Computed values

With optB88-vdW, we obtain for aluminum antimonide (F-43m, No. 216) (uniaxial [111] strain of +0.75%) an atomic volume of 30 Å³ per atom. Measurements on unstrained AlSb (F-43m) find a volume of 28.86 Å³/atom (diffraction).
With DFT (PBEsol), we obtain for antiperovskite CdCNi3 (Pm-3m) a bulk modulus B_0 of 211 GPa.